{"formula": "beta-zirconium nitride chloride", "case": "at a pressure of 4.5 GPa", "xc": "PBE+D3(BJ)", "a-axis length [Å]": 3.565, "cell length c [Å]": 26.18, "mass per unit volume [g/cm^3]": 4.864, "mean nearest-neighbour (NN) spacing [Å]": 2.311, "distance from nitrogen to the closest atom in its first coordination shell [Å]": 2.108, "longest N bond length in the first coordination shell [Å]": 2.165, "experiment": "ZrNCl (R-3m) at ambient pressure: a = 3.605, c = 27.672 Å (single crystal, single-crystal X-ray diffraction)"}
{"formula": "Nb2WVO8", "sg": "C2/m", "xc": "DFT (PBE)", "remark": "not the ground state", "a-axis length [Å]": 9.714, "unit cell dimension b [Å]": 5.857, "cell length c [Å]": 4.841, "mass per unit volume [g/cm^3]": 6.616, "mean nearest-neighbour (NN) spacing [Å]": 1.991, "conventional unit cell angle β [deg]": 90.41}
{"formula": "Hf5MnSn3", "sg": "P6_3/mcm", "xc": "DFT (PBE)", "a-axis length [Å]": 8.637, "cell length c [Å]": 5.783}
{"formula": "K4ZnP2", "sg": "R-3m", "xc": "DFT (PBE)", "a-axis length [Å]": 5.657, "cell length c [Å]": 26.27, "mass per unit volume [g/cm^3]": 1.942, "mean nearest-neighbour (NN) spacing [Å]": 2.846, "distance from zinc to the closest atom in its first coordination shell [Å]": 2.224, "longest Zn bond length in the first coordination shell [Å]": 2.224, "experiment": "a = 5.664, c = 26.101 Å (diffraction)"}
{"formula": "Li8PbO6 (octalithium plumbate)", "sg": "R-3", "xc": "DFT (PBEsol)", "a-axis length [Å]": 5.535, "cell length c [Å]": 15.64, "mass per unit volume [g/cm^3]": 4.305, "mean nearest-neighbour (NN) spacing [Å]": 1.930, "distance from oxygen to the closest atom in its first coordination shell [Å]": 1.875, "longest O bond length in the first coordination shell [Å]": 2.199, "experiment": "a = 5.543, c = 15.63 Å (diffraction)"}
{"formula": "MnFe6Co", "sg": "P4/mmm", "case": "P4/mmm configuration, 0% heteroatomic pairs", "xc": "DFT (PBE)", "a-axis length [Å]": 5.672, "cell length c [Å]": 2.827, "mass per unit volume [g/cm^3]": 8.197, "mean nearest-neighbour (NN) spacing [Å]": 2.450}
{"formula": "ordered Sc0.75Al0.25N", "sg": "I4/mmm", "xc": "DFT (PBEsol)", "a-axis length [Å]": 4.411, "cell length c [Å]": 8.704, "mass per unit volume [g/cm^3]": 4.273, "mean nearest-neighbour (NN) spacing [Å]": 2.147}
{"formula": "Ca3PbF8", "sg": "Cmmm", "xc": "DFT (PBE)", "a-axis length [Å]": 7.972, "unit cell dimension b [Å]": 11.33, "cell length c [Å]": 3.975, "mass per unit volume [g/cm^3]": 4.435, "mean nearest-neighbour (NN) spacing [Å]": 2.404, "distance from lead to the closest atom in its first coordination shell [Å]": 2.526}